Calculated properties

| Crystal | Space group | Case | Method | Theoretical band gap [eV] | experimental value |
|---|---|---|---|---|---|
| trigonal SrAs2O6 | P-31m, No. 162 | - | PBE | 3.12 | - |
| rhombohedral CaCN2 | R-3m, No. 166 | uniaxially strained by +4.5% along [0001], zero transverse strain | r2SCAN | 4.04 | - |
| cubic AuCuIn intermetallic | F-43m, No. 216 | at the lattice parameters of AuAgIn | PBE+SOC | 0.00 | - |
| cubic strontium selenide SrSe | Fm-3m, No. 225 | at the lattice parameters of SrS | HSE06@PBE | 2.80 | unstrained SrSe (NaCl type, Fm-3m): optical gap = 3.73 eV (300 K, absorption edge) |
| zinc-blende ZnS | F-43m | +1.5% biaxial strain in the (001) plane | GW (G₀W₀@PBE) | 3.25 | unstrained ZnS (zinc blende, F-43m): band gap = 3.68 eV (direct, bulk) |
| tetragonal AgZnPS4 | I-4, No. 82 | - | PBE | 2.35 | AgZnPS4 (Pna21): optical gap = 2.76 eV (at an unstated temperature) |
| rock salt NaI | - | - | PBE | 3.57 | band gap = 5.8 eV |
| Ga2AlN3 | P3m1 | +3% biaxial strain in the (0001) plane | PBE0@PBE | 3.81 | Ga2AlN3 (alloy, P63mc): band gap = 4.09 eV (film, photoluminescence peak) |
| cubic potassium tantalum oxide KTaO3 | Pm-3m, No. 221 | - | HSE06@PBE | 3.95 | band gap = 3.5 eV (perovskite) |
| zinc blende BAs | - | +3% (001) biaxial strain, out-of-plane dimension fixed | PBE0@PBE | 2.07 | unstrained BAs (zincblende, F-43m): band gap = 1.83 eV (single crystal, UV-Vis transmission) |
| rock salt LiBr | - | - | HSE06@PBE | 6.29 | optical gap = 7.2 eV (lowest absorption peak) |
| tetragonal B2NP | I-42d, No. 122 | +1.5% (110) biaxial strain, out-of-plane dimension fixed | rVV10 | 2.48 | - |